Calculations on HgCdSTe [P3m1] with Stillinger-Weber (force field) (remark: without LO-TO splitting) yield an ω_max(Γ) of 347 1/cm. With PET-OMat-S (machine-learned potential), we obtain for Fe₂O₆PbSr [P4/mmm] (remark: without LO-TO splitting) an ω_max(Γ) of 506 1/cm. Calculations on CdSe₄Y₂ [P3m1] (at 0.5 GPa) with DFT-PBEsol (remark: without LO-TO splitting) yield an ω_max(Γ) of 317 1/cm. In experiments on Ge0.25Si0.75 (diamond-type random alloy, Fd-3m), the highest zone-centre phonon is 502 cm⁻¹ (film, 300 K, Raman scattering). Calculations on ordered Ge₀.₂₅Si₀.₇₅ [C2/m] (at 3 GPa) with GFN1-xTB (tight binding) (remark: without LO-TO splitting) yield an ω_max(Γ) of 470 1/cm. Calculations on CoMnSc [Imma] with DFT-PBEsol (remark: not the ground state; without LO-TO splitting) yield an ω_max(Γ) of 329 1/cm. Calculations on CdHgSe2 [P3m1] (-4.5% biaxial strain in the (11-20) plane) with PBE+D3 (remark: without LO-TO splitting) yield an ω_max(Γ) of 194 1/cm. With PET-OMat-S (machine-learned potential), we obtain for an isolated sheet of phosphorus (+1.6% uniaxial strain along a shortest lattice vector) (remark: without LO-TO splitting) an ω_max(Γ) of 450 1/cm. With DFT-PBE, we obtain for C₂GaNb [P6₃mc] (remark: without LO-TO splitting) an ω_max(Γ) of 798 1/cm. Calculations on Bi₂GeSb₂Te₇ [P-3m1] with DFT (LDA) (remark: without LO-TO splitting) yield an ω_max(Γ) of 168 1/cm. Experiment gives unstrained Cu2O (cuprite, Pn-3m) a highest zone-centre phonon of 605 cm⁻¹ (single crystal, infrared reflectance with Kramers-Kronig transformation). With DFT-PBE, we obtain for Cu2O [Pn-3m] (+1.5% uniaxial strain along [001], other dimensions held) (remark: without LO-TO splitting) an ω_max(Γ) of 606 1/cm. With PET-OMat-S (machine-learned potential), we obtain for Au₄Ga₆Rb [P-6m2] (remark: without LO-TO splitting) an ω_max(Γ) of 158 1/cm. With SevenNet-0 (machine-learned potential), we obtain for an isolated sheet of platinum(II) sulfide (remark: without LO-TO splitting) an ω_max(Γ) of 300 1/cm. Measurements on PbS (Fm-3m) find a highest zone-centre phonon of 65.04 cm⁻¹ (300 K, zone-centre TO phonon). Calculations on galena (PbS) [Fm-3m] with optB86b-vdW (remark: without LO-TO splitting) yield an ω_max(Γ) of 82 1/cm. With MACE-MPA-0 (machine-learned potential), we obtain for C₃GeTa₄ [P-43m] (remark: without LO-TO splitting) an ω_max(Γ) of 591 1/cm. Calculations on Mg₄O₈SnZr [P2/m] with DFT-PBEsol (remark: without LO-TO splitting) yield an ω_max(Γ) of 702 1/cm. Calculations on BiSbSeTe2 [Cm] with PET-OMat-S+D3(BJ) (machine-learned potential) (remark: without LO-TO splitting) yield an ω_max(Γ) of 174 1/cm.